Computed values

- Os2Ir intermetallic (space group C2/m): PBEsol mean density of states in a window of roughly ±0.2 eV centred on EF 0.779 states/eV per atom
- CoIn8 intermetallic (space group P-62m), biaxially strained by -0.75% in the (0001) plane: r2SCAN strain perpendicular to the (0001) plane 0.653 %
- copper gallium telluride CuGa2Te4 (space group Aem2): PBEsol volume per atom 28.0 Å^3/atom
- titanium vanadium tin sulfide TiVSn2S8 (space group P-3m1), (0001) biaxial strain, ε∥ = -3.6%, ε⊥ = 0: LDA magnetic moment 0.08 μB per atom
- hexagonal cadmium(II) telluride, +2.4% shear deformation between [11-20] and [1-100]: rSCAN calculated smallest valence-to-conduction band gap at the same k-point 1.100 eV [observed: CdTe (P63mc): band gap 1.47 eV (film, UV-Vis absorption)]
- PuF3 (space group P63/mmc): HSE06 calculated band gap Eg 3.73 eV
- Ni7Cu2 intermetallic (space group C2/m), fixed Pd7Cu2 cell: r2SCAN mean density of states in a window of roughly ±0.2 eV centred on EF 1.067 states/eV per atom, spin polarization near the Fermi level -69.14 %, largest local magnetic moment (spin contribution) 0.914 μB
- rubidium scandium bismuth selenide Rb2Sc2Bi2Se (space group I4/mmm): optB88-vdW mean density of states in a window of roughly ±0.2 eV centred on EF 0.265 states/eV per atom
- As1 B2 Sb1 (space group Cm), uniaxially strained by +3% along [100]: r2SCAN-L volume per atom 16.3 Å^3/atom
- platinum carbide Pt3C (space group P6322): HSE06 (remark: doubtful: it includes the strain energy of another functional's geometry) formation energy per atom 0.31 eV per atom
- Al2 Cu1 Mn1 Pt2 Ti2 (space group P-4m2): HSE06 volume per atom 13.9 Å^3/atom
- C3 Ge4 Si5 (space group Pm), at p = 12 GPa: BLYP calculated band gap Eg 0.00 eV
- ZrTa2Ti3Sn3 (space group Amm2): r2SCAN elastic Debye temperature θD 276.8 K
- lutetium chromium aluminum oxide LuCr2AlO6 (space group R3): HSE06 bulk modulus 216 GPa
- B7 N1 P6 (space group R3m): PBEsol volume per atom 10.8 Å^3/atom
- Ge1 S3 Sr1 (space group Pm-3m): HSE06 calculated band gap Eg 0.00 eV
- Zr3Nb3Ir2 intermetallic (space group Pmm2), +1.12% shear deformation between [100] and [001]: LDA calculated band gap Eg 0.00 eV
- F3 Li1 Na2 O3 W1 (space group R3): revTPSS calculated smallest valence-to-conduction band gap at the same k-point 4.697 eV
- vanadium platinum germanide VPtGe (space group P21/m): r2SCAN+SOC volume per atom 14.5 Å^3/atom
- NdPd2Sn2 intermetallic (space group I4/mmm), uniaxially strained by -1% along [100]: PBEsol lattice parameter c 10.89 Å, ρ_calc 8.904 g/cm3, mean distance to the closest neighbouring atom 2.789 Å, shortest Nd–neighbor distance in the first coordination shell 3.483 Å, maximum distance from Nd to its first-shell neighbors 3.563 Å, ⟨ε⊥⟩ 0.605 %
- NbRh7 (space group Fm-3m): HSE06 calculated band gap Eg 0.00 eV
- FePtPdCo intermetallic (space group I-4m2): SOGGA mean density of states in a window of roughly ±0.2 eV centred on EF 0.718 states/eV per atom, mean magnitude of the group velocity on the Fermi surface 3.529 10⁵ m/s, spin polarization near the Fermi level -50.34 %, largest local magnetic moment (spin contribution) 2.964 μB
- Ca2ScBiO6 (space group Fm-3m): PBEsol minimum optical phonon frequency ω_min at the Γ point (imaginary modes negative) -237.4 cm⁻¹
- Zr3Co2Cu intermetallic (space group P4/mmm): EAM (force field) volume per atom 16.1 Å^3/atom